Calculations on TiIr$_7$ (Fm$\bar{3}$m) with PBEsol yield a density of states within about 0.2 eV of the Fermi energy of 0.615 states/eV per atom.
With PBEsol+D3(BJ), we obtain for rocksalt sodium bromide (Fm$\bar{3}$m) (at 6 GPa) an average volume per atom of 21 Å³ per atom. Experiment gives NaBr (Fm-3m) at ambient pressure a volume of 26.64 Å³/atom (diffraction).
Calculations on alpha-tin (Fd$\bar{3}$m) (+1% biaxial strain in the (110) plane) with LAK yield an average volume per atom of 39 Å³ per atom. Experiment gives unstrained Sn (Fd-3m) a volume of 34.19 Å³/atom (diffraction).
Calculations on CdGeN2 (I-42d) with r2SCANh yield a computed energy band gap of 1.9 eV.
Calculations on Bi3SbSe2Te4 (R3m) with SevenNet-l3i5+D3(BJ) (machine-learned potential) yield an average volume per atom of 31 Å³ per atom.
Calculations on WMo$_3$Se$_8$ (P$\bar{6}$m2) (+1.5% uniaxial strain along [11-20]) with HSE06+D3(BJ) yield a computed direct gap E$_g$,dir of 1.819 eV, a strain energy per atom of 2.706 meV/atom and a uniaxial normal stress (compression negative) of 2.999 GPa.
With HSE06, we obtain for MgHgS2 (Pmmn) (remark: doubtful) a computed energy band gap of 0.4 eV.
Calculations on Na$_6$OSe$_2$ (P$\bar{3}$m1) with PBEsol yield a bulk elastic modulus of 31 GPa.
With r²SCAN, we obtain for Ni5AlAs (P4/mmm) an enthalpy of formation of -0.4 eV/atom.
Calculations on Ta3Si2 (P4/mbm) with optB88-vdW yield an enthalpy of formation of -0.5 eV/atom.
Calculations on InGa$_5$PBi$_5$ (Pmm2) with PBEsol yield an average volume per atom of 30 Å³ per atom.
With PBEsol, we obtain for B$_3$GaAlSb$_5$ (R3m) (remark: without LO-TO splitting) a highest-frequency Γ mode without LO–TO splitting of 568 1/cm.
Calculations on rhombohedral Zn2CsBO3Cl2 (No. 155) (-0.5% biaxial strain in the (0001) plane) with r²SCAN yield an average volume per atom of 23 Å³ per atom.
With rev-vdW-DF2, we obtain for VMoSe$_2$Te$_2$ (P$\bar{6}$m2) an average volume per atom of 23 Å³ per atom.
With PET-OMAD-S (machine-learned potential), we obtain for K$_4$IBrCl$_2$F$_4$ (Amm2) (-1.5% biaxial strain in the (001) plane) a strain energy per atom of 1.088 meV/atom and a mean in-plane normal stress in the tension-positive convention of -0.514 GPa.
With PBEsol, we obtain for TaRuPt$_4$ (F$\bar{4}$3m) an enthalpy of formation of 0.0 eV/atom.
With PBEsol, we obtain for Cu$_5$Pb (R32) a lowest optical phonon frequency at Γ (imaginary shown as negative) of 33.07 1/cm.
Calculations on indium niobate (Pnc2) (+2.4% biaxial strain in the (001) plane, other dimensions held) with PBEsol yield a computed direct gap E$_g$,dir of 3.092 eV.
With HISS, we obtain for Hg$_5$SSe$_4$ (R3m) (remark: doubtful: the gap is so narrow that the bands may be inverted) an electron effective mass m* of 0.02 m₀.
Calculations on ScZr$_2$N$_3$ (P$\bar{3}$m1) with vdW-DF3-opt2 yield a density of states within about 0.2 eV of the Fermi energy of 0.270 states/eV per atom.
With rVV10, we obtain for Mg$_3$Zr$_2$ (R$\bar{3}$m) (+2% biaxial strain in the (0001) plane) a density of states within about 0.2 eV of the Fermi energy of 0.710 states/eV per atom, a strain energy per atom of 6.611 meV/atom and a mean in-plane normal stress in the tension-positive convention of 2.284 GPa.
With TM, we obtain for SrPt$_3$Sn$_2$ (P6/mmm) an enthalpy of formation of -0.7 eV/atom.
Calculations on BeZn$_2$PbTe$_4$ (P$\bar{4}$2m) with TM (remark: doubtful: the gap is so narrow that the bands may be crossed or inverted) yield a computed energy band gap of 0.1 eV.
With PBEsol, we obtain for BaB2SiSe6 (P1) a low-frequency dielectric constant of 12.
With N12, we obtain for BiTe$_3$ (P4/mmm) an average volume per atom of 32 Å³ per atom.
Calculations on indium sulphide (R$\bar{3}$) with r²SCAN (remark: doubtful) yield a low-frequency dielectric constant of 18. As measured, In2S3 (β, I41/amd) has a static permittivity of 13.5 (300 K, n-type).
Calculations on Cs$_2$WO$_2$S$_2$ (C2/c) (-1.5% biaxial strain in the (001) plane) with r2SCAN-L yield a computed energy band gap of 2.9 eV.
With PET-MAD-S 1.6 (machine-learned potential), we obtain for ZnAlBO$_4$ (I$\bar{4}$) (at 12 GPa) an average volume per atom of 9 Å³ per atom.
With HSE06+D3(BJ), we obtain for SbOCl2Br (C2/m) a bulk elastic modulus of 24 GPa.
Calculations on GaAl3N4 (R3m) (at 4 GPa) with HSE06 yield a computed energy band gap of 4.2 eV. When Al0.75Ga0.25N (alloy, wurtzite, P63mc) is measured, the band gap is 5.25 eV (film, 300 K, deep-UV photoluminescence).
Calculations on Ga4AsSb3 (Pmm2) with r²SCAN yield a computed energy band gap of 0.3 eV. Experimentally, GaAs0.25Sb0.75 (alloy, F-43m) has a band gap of 0.68 eV (polycrystal, 300 K, optical).
With WC, we obtain for Ba2ZnAsP (Ima2) a computed energy band gap of 0.5 eV.